Calculated properties

cadmium metaarsenate (P-31m, no. 162)
functional: PBEsol
remark: without LO-TO splitting
highest-frequency Γ mode without LO–TO splitting: 723 1/cm

2H-tungsten(IV) selenide (P63/mmc, no. 194), -4.5% biaxial strain in the (0001) plane, other dimensions held
functional: PBE+D3(BJ)
remark: without LO-TO splitting
highest-frequency Γ mode without LO–TO splitting: 317 1/cm
observed: unstrained WSe2 (P63/mmc): highest zone-centre phonon = 310 cm⁻¹ (resonant Raman scattering)